Rb₃ScNb₂O₈ (P-3m1) was studied in r2SCAN+rVV10, where its K0 equals 51 GPa.
Within r2SCAN, WOs₃ (P6₃/mmc) is found to have a K0 of 399 GPa.
Within r2SCAN, ZrIn3 (I4/mmm) is found to have a K0 of 84 GPa.
Within r2SCAN+rVV10, CsCdAuTe₂ (Cmme) is found to have a K0 of 20 GPa.
Within PBE, NaBF4 (P3121) is found to have a K0 of 12 GPa.
Within r2SCAN+rVV10, Tl₂HgSnSe₄ (I-42m) is found to have a K0 of 31 GPa.
Within r2SCAN+U, FeSbO₄ (ferric antimonate) (P2/c) is found to have a K0 of 199 GPa.
Within r2SCAN, ordered FeGa₀.₅Al₁.₅ (P4mm) is found to have a K0 of 124 GPa.
Cs₂Cu₂HfTe₄ (C222) was studied in r2SCAN+rVV10, where its K0 equals 27 GPa.
Experimentally, WO3 (P21/c) has a bulk modulus of 27 GPa. Within r2SCAN+rVV10, WO₃ (tungstia) (P4/nmm) is found to have a K0 of 176 GPa.
Within r2SCAN+rVV10, RbCuSb₂Te₄ (Cmcm) is found to have a K0 of 34 GPa.
Sr₃Ga₂As₄ (C2/c) was studied in r2SCAN, where its K0 equals 48 GPa.
Within r2SCAN, LiLaSn₂ (Cmcm) is found to have a K0 of 54 GPa.
ZrTiGe (P4/nmm) was studied in r2SCAN, where its K0 equals 131 GPa.
Within r2SCAN, Mn₂VAl (Fm-3m) is found to have a K0 of 107 GPa.
Within r2SCAN, EuIrAl3 (I4mm) is found to have a K0 of 87 GPa.
Experiment gives ReO3 (phase not stated) a bulk modulus of 192 GPa (low-pressure form, below 0.4 GPa). Within PBE, ReO3 (Fd-3m) is found to have a K0 of 129 GPa.
LaAu₃Si (I4mm) was studied in r2SCAN, where its K0 equals 112 GPa.
NbRh (P4/mmm) was studied in r2SCAN, where its K0 equals 237 GPa.
Cr₃AlB₂ (Pmm2) was studied in r2SCAN, where its K0 equals 183 GPa.
YIr₂B₂ (Fddd) (spin polarisation off) was studied in r2SCAN, where its K0 equals 210 GPa.
Within r2SCAN, Li₃Al₂CrO₆ (C2/m) is found to have a K0 of 151 GPa.
3R-silver iron oxide was studied in r2SCAN, where its K0 equals 148 GPa.
CaPt₃B (P4mm) was studied in r2SCAN, where its K0 equals 171 GPa.
CoFeO₂(OH)₂ (P2₁/c) was studied in r2SCAN+rVV10, where its K0 equals 198 GPa.
TiNbHg₈ (Pm-3m) was studied in r2SCAN, where its K0 equals 39 GPa.
Mo₃C (R-3c) was studied in r2SCAN, where its K0 equals 285 GPa.
Experimentally, Zn2GeO4 (R-3) has a bulk modulus of 117.8 GPa (powder, 295 K, synchrotron X-ray diffraction in a diamond anvil cell). cubic spinel zinc orthogermanate was studied in PBE, where its K0 equals 167 GPa.
Within r2SCAN, SrHF (strontium hydride fluoride) (P4/nmm) is found to have a K0 of 48 GPa.
Within r2SCAN+rVV10, SrNd₂Se₄ (I-42d) is found to have a K0 of 64 GPa.
GdNbReB₆ (Pmma) was studied in r2SCAN, where its K0 equals 253 GPa.
Li₂Ir (P-3m1) was studied in r2SCAN, where its K0 equals 76 GPa.